NpSi (Pnma): theory against experiment

### Volume
| source | value | notes |
|---|---|---|
| r2SCAN | 22.6 Å³/atom | calculated |
| lab | 21.18 Å³/atom | diffraction |